Nb3Zr3GeSi2 (P-62m) by HSE06 hybrid DFT → volume 18.2 Å³/atom
Ba₂SrB₂O₆ (No. 12) by SevenNet-l3i5+D3(BJ) (machine-learned potential) → bulk modulus 78 GPa
(001) GeSiO₄ surface (No. 113), film thickness 16.7 Å by HSE06@PBE → calculated smallest direct gap 2.917 eV
BaMgSiS₄ (No. 11), neutral native S interstitial, 28-atom cell, chemical potentials of the pure elements by SevenNet-0 (machine-learned potential) → formation energy 0.51 eV
AuCuTeSe₃ (No. 11), Bi substituting for Te, 1 in every 8 substituted by PET-MAD-S 1.6 (machine-learned potential) → substitution energy 0.77 eV
Fe5Co2Ni (I4/mmm) by r2SCAN meta-GGA → density of states within about 0.4 eV of the Fermi level 0.595 states/eV per atom, spin polarisation near the Fermi level -53.80 %, largest spin moment on one atom 2.933 μB
Ta₄AlB₁₀ (No. 191) by HSE06 hybrid DFT → formation energy -0.59 eV/atom
La₈Rh₃Co (No. 166), Sr substituting for La (next to 3 Rh), 1 in every 16 substituted by r2SCAN meta-GGA → substitution energy 0.51 eV
Hg3Zn3SeS3Te2 (Cm) by DFT (PBEsol) → formation energy -0.34 eV/atom
TiFeNiAl (No. 216), neutral vacancy on the Fe sublattice, 32-atom cell, chemical potentials of the pure elements by BLYP (remark: doubtful: it includes the strain energy of another functional's geometry) → formation energy 0.08 eV
AsSeCl (No. 156), free-standing 2D crystal, 2L by rev-vdW-DF2 → cleavage energy 0.38 J/m2
ZrTiAu₆ (No. 12), neutral vacancy on the Au sublattice (next to 8 Au, 3 Ti and 1 Zr), 32 atoms per supercell by DFT (PBEsol) → density of states within about 0.4 eV of the Fermi level 0.650 states/eV per atom
(110) HfSeTe surface (No. 216), film thickness 11.0 Å by MS-PBEl (remark: doubtful: it includes the strain energy of another functional's geometry) → surface energy 0.32 J/m2
Sn2HgS3 (I4/mmm), (100) surface, 3.9 Å film by DFT (PBEsol) → surface energy 0.27 J/m2
Mg2TiO4 (P4122), Sb substituting for Mg (4-fold site), 1 in 8 by HSE06 hybrid DFT → substitution energy 6.20 eV
(100) Cu₂Zn₃ surface (No. 43), film thickness 8.7 Å by DFT (PBEsol) → work function 4.66 eV
Hg₆SSe₅ (No. 8), neutral native Se interstitial, 24 atoms per supercell by HSE06 hybrid DFT → calculated widest gap near the Fermi level 0.392 eV, calculated gap between filled and empty levels 0.392 eV
TiCoSi (No. 157) by vdW-DF2 → density of states within about 0.4 eV of the Fermi level 0.823 states/eV per atom
La2NiGa6 (Fm-3m), (111) surface, 5.1 Å film by PBEsol+DMFT → largest lasting moment of a d shell in the paramagnet 0.104 μB, largest instantaneous moment of a d shell 0.985 μB, mass enhancement of the quasiparticles 1.082
VSn₃SSe₇ (No. 8) by HSE06+D3(BJ) → net magnetic moment 0.09 μB/atom
Ni₅GaAs (No. 123), Si substituting for As, 1 in every 4 substituted by r2SCAN+rVV10 → density of states within about 0.4 eV of the Fermi level 0.592 states/eV per atom
TaV4Pd (Cmmm) by r2SCAN meta-GGA → calculated band gap 0.00 eV
(10-11) Cu₂HfP₂ surface (No. 164), film thickness 8.6 Å by MS-PBEl (remark: doubtful: it includes the strain energy of another functional's geometry) → surface energy 1.53 J/m2
W2Mo8AlNi (P-1) by HISS → volume 15.0 Å³/atom
RhPdCu₆ (No. 123), neutral antisite Rh on the Cu sublattice (next to 8 Cu, 2 Pd and 2 Rh), 32-atom cell, chemical potentials of the pure elements by PET-OMAD-S (machine-learned potential) → formation energy 0.41 eV
BaSr₃Mg₂S₄Br₄ (No. 38) by DFT (PBEsol) → formation energy -1.97 eV/atom
Au₃Cu (No. 194) by EAM (force field) → volume 15.3 Å³/atom; vs experimental value: Au3Cu (Pm-3m): volume 17.07 Å³/atom (diffraction)
(010) La₄Bi₂AsN₂ surface (No. 12), film thickness 8.3 Å by HSE06 hybrid DFT (remark: doubtful: it includes the strain energy of another functional's geometry) → surface energy 0.72 J/m2
(101) Ag₇Cu₃ surface (No. 123), film thickness 8.4 Å by HSE06 hybrid DFT → calculated band gap 0.00 eV
(100) CsCl₂ surface (No. 139), film thickness 9.4 Å by HSE06 hybrid DFT → surface energy 0.20 J/m2
Li₂PbSnS₂Se₂ (No. 5), O substituting for S, 1 in every 8 substituted by HSE06 hybrid DFT → lattice constant a 10.68 Å, lattice constant b 6.729 Å, lattice constant c 6.665 Å, mean distance from the doped site to its 3 nearest neighbours 1.990 Å, change in volume per atom -1.258 %
(010) V₂IrTe₆ surface (No. 12), film thickness 7.9 Å by DFT (PBEsol) → density of states within about 0.2 eV of the Fermi level 0.580 states/eV per atom, spin polarisation near the Fermi level 37.09 %, largest spin moment on one atom 1.672 μB